{"compound": "zinc-blende CdSe", "space_group": "F-43m", "method": "PBE0", "computed Eg [eV]": 1.9, "experiment": "band gap 1.7 eV (zincblende, 300 K)"}
{"compound": "CaCdF4", "space_group": "R-3m", "method": "PBE+D4", "computed Eg [eV]": 4.2}
{"compound": "ordered AlP0.6Sb0.4 (100) surface", "space_group": "I-4m2", "system": "4.1 Å thin film", "method": "GGA-PBE", "computed Eg [eV]": 1.2}
{"compound": "rhombohedral Sb (0001) surface", "space_group": "R-3m", "system": "11.0 Å thin film", "method": "PW91", "computed Eg [eV]": 0.0, "experiment": "bulk Sb (amorphous): band gap 0.1 eV"}
{"compound": "NaCl-type YSb (110) surface", "system": "8.7 Å thin film", "method": "r²SCAN", "computed Eg [eV]": 0.0}
{"compound": "TaHfSe2Te2", "space_group": "Pm", "method": "GGA-PBE", "computed Eg [eV]": 0.0}
{"compound": "InGa2P3", "space_group": "Cmc21", "system": "(110) surface, 3.9 Å film", "method": "HSE06@PBE", "computed Eg [eV]": 2.9}
{"compound": "Sb2SeTe2", "space_group": "R-3m", "system": "sheet, 2 layers", "method": "HSEsol", "computed Eg [eV]": 0.6, "experiment": "bulk Sb2SeTe2 (alloy, R-3m): band gap 0.38 eV (4.2 K, infrared transmission)"}
{"compound": "NbTiO4 (100) surface", "space_group": "P-421m", "system": "9.5 Å thin film", "method": "GGA-PBE", "computed Eg [eV]": 0.1}
{"compound": "NiPtTi2Si2 (100) surface", "space_group": "Pmn21", "system": "5.6 Å thin film", "method": "GGA-PBEsol", "computed Eg [eV]": 0.0}
{"compound": "D019 SnNi3 (0001) surface", "system": "10.5 Å thin film", "method": "GGA-PBEsol", "computed Eg [eV]": 0.0, "experiment": "bulk SnNi3 (P63/mmc): band gap 0 eV (a metal, no gap)"}
{"compound": "ordered In0.25Ga0.75As", "space_group": "P3m1", "method": "r²SCAN", "computed Eg [eV]": 0.4, "experiment": "In0.25Ga0.75As (alloy, F-43m): band gap 1.18 eV (film, strained on GaAs, optical measurement)"}
{"compound": "SnAl3Y2Si (010) surface", "space_group": "Cm", "system": "8.2 Å thin film", "method": "GGA-PBEsol", "computed Eg [eV]": 0.0}
{"compound": "GaIn2PAs2 (010) surface", "space_group": "Cm", "system": "6.2 Å thin film", "method": "PBE0@PBE", "computed Eg [eV]": 1.7}
{"compound": "PtSn3Se8", "space_group": "C2/m", "system": "isolated sheet, layer count 1", "method": "rev-vdW-DF2", "computed Eg [eV]": 0.9}
{"compound": "BiSbS3", "space_group": "R3m", "system": "isolated sheet, 3L", "method": "HSE", "computed Eg [eV]": 0.9}
{"compound": "ordered In0.75Al0.25Te0.25Se0.75", "space_group": "P3m1", "method": "DFT-LDA", "remark": "doubtful: the gap is so narrow that the bands may be crossed or inverted", "computed Eg [eV]": 0.1}
{"compound": "Al2MnCu", "space_group": "P4/mmm", "method": "WC", "computed Eg [eV]": 0.0}
{"compound": "Ga2NAs", "space_group": "P3m1", "method": "r2SCAN+D4", "computed Eg [eV]": 0.0}
{"compound": "high tridymite (SiO2)", "method": "HSE06+D3(BJ)", "computed Eg [eV]": 7.1, "experiment": "SiO2 (amorphous, fused silica): band gap 8.7 eV"}
{"compound": "pyrochlore La2Ti2O7", "space_group": "Fd-3m", "method": "GGA-PBE", "computed Eg [eV]": 2.8, "experiment": "La2Ti2O7 (monoclinic perovskite, P21): band gap 3.8 eV"}
{"compound": "TiTaSi2 (100) surface", "space_group": "Cmmm", "system": "10.7 Å thin film", "method": "GGA-PBE", "computed Eg [eV]": 0.0}
{"compound": "SnGaAg2 (11-20) surface", "space_group": "P-6m2", "system": "6.5 Å thin film", "method": "GGA-PBEsol", "computed Eg [eV]": 0.0}
{"compound": "HgCdPCl", "space_group": "R3m", "system": "isolated sheet, layer count 1", "method": "r2SCAN+D3(BJ)", "computed Eg [eV]": 0.0}